Simulation summary

Task: estimate the MACE-MPA-0 (machine-learned potential) result for MnHf₆P₂ (P-62m, hexagonal).
Answer: volume 18.0 Å³ per atom

Task: estimate the r²SCAN result for Y₄N₂Te₃ (C2/m, monoclinic).
Answer: volume 26.3 Å³ per atom

Task: estimate the PBEsol result for Al₂ZrHf₅C₂ (Amm2, orthorhombic).
Answer: volume 17.1 Å³ per atom

Task: estimate the r²SCAN result for Pd6CdGa (P-6m2).
Answer: volume 15.3 Å³ per atom

Task: estimate the r²SCAN result for Cu₅Ni (C2/m, monoclinic).
Answer: volume 11.3 Å³ per atom

Task: estimate the SevenNet-l3i5 (machine-learned potential) result for AlGaInScAs₄ (Pm, monoclinic).
Answer: volume 26.5 Å³ per atom

Task: estimate the EAM (force field) result for MoTa (Pmmm, orthorhombic).
Answer: volume 16.7 Å³ per atom

Q: What does PBEsol give for MgB₂C₂ (Pnnm, orthorhombic)?
A: The volume is 9.2 Å³ per atom.

Task: estimate the r²SCAN result for ZrTiMnRu (F-43m) (remark: doubtful).
Answer: volume 15.7 Å³ per atom

Task: estimate the r²SCAN result for Au₂PtCd₃ (P4/mmm, tetragonal).
Answer: volume 18.3 Å³ per atom

Task: estimate the MACE-MPA-0 (machine-learned potential) result for CrVTa₂ (P4/mmm, tetragonal).
Answer: volume 15.4 Å³ per atom

Task: estimate the MACE-MPA-0 (machine-learned potential) result for AlMnSi (P4/nmm, tetragonal).
Answer: volume 14.0 Å³ per atom

Q: What does LDA give for Ga₂Cu₃Y₂ (C2/m, monoclinic)?
A: The volume is 16.7 Å³ per atom.

Q: What does PBEsol give for AlNiCo₂ (I-4m2, tetragonal)?
A: The volume is 10.9 Å³ per atom.

Task: estimate the PBEsol result for PdHfSi (P-62m, hexagonal).
Answer: volume 15.8 Å³ per atom
In experiments on PdHfSi (Pnma), the volume is 16.05 Å³/atom (diffraction).

Task: estimate the PBEsol result for Sc₅C (C2/m, monoclinic).
Answer: volume 20.7 Å³ per atom

Q: What does PBEsol give for Pd₁₂Mo (Im-3, cubic)?
A: The volume is 15.1 Å³ per atom.

Q: What does PBEsol give for Hf₃Se₄ (C2/m, monoclinic)?
A: The volume is 21.2 Å³ per atom.

Q: What does r²SCAN+rVV10+SOC give for thallium astatide (TlAt) (Fm-3m, cubic)?
A: The volume is 43.4 Å³ per atom.

Q: What does HSE06 give for Cr₃MoTi₂ (P4/mmm, tetragonal) (remark: doubtful: a missing or small moment may come from starting with too little spin, or none)?
A: The volume is 13.4 Å³ per atom.

Task: estimate the r²SCAN result for Rh₂FeHf₃ (P4/mmm, tetragonal).
Answer: volume 16.8 Å³ per atom

Task: estimate the MACE-MPA-0 (machine-learned potential) result for CaAg2Ga (R-3m).
Answer: volume 21.9 Å³ per atom

Q: What does r²SCAN give for Zr₂HfN (Immm, orthorhombic)?
A: The volume is 18.1 Å³ per atom.

Task: estimate the MACE-MPA-0 (machine-learned potential) result for Zr4TiN5 (I4/m).
Answer: volume 11.8 Å³ per atom

Task: estimate the PBEsol result for bismuth scandate (BiScO₃) (R3c, rhombohedral).
Answer: volume 13.5 Å³ per atom
In the lab, BiScO3 (C2) shows a volume of 13.73 Å³/atom (diffraction).

Task: estimate the MEAM (force field) result for Ni₂Co (Immm, orthorhombic).
Answer: volume 11.0 Å³ per atom

Q: What does r²SCAN+D3(BJ)-ATM give for Y5InSe4 (I4/m)?
A: The volume is 24.9 Å³ per atom.

Task: estimate the r²SCAN result for MgZnBiSbN4 (Pc).
Answer: volume 14.8 Å³ per atom

Task: estimate the r²SCAN+D3(BJ)-ATM result for ZrSnTe4 (P2/m).
Answer: volume 32.6 Å³ per atom

Q: What does PET-MAD-S 1.6+D3(BJ) (machine-learned potential) give for LiGaSeS (I212121)?
A: The volume is 21.1 Å³ per atom.

Q: What does PBEsol give for HfBa₂O₄ (I4/mmm, tetragonal) (remark: doubtful: two programs disagree under PBEsol)?
A: The volume is 16.6 Å³ per atom.

Task: estimate the PBEsol result for Au4AgSn (C2/m).
Answer: volume 17.8 Å³ per atom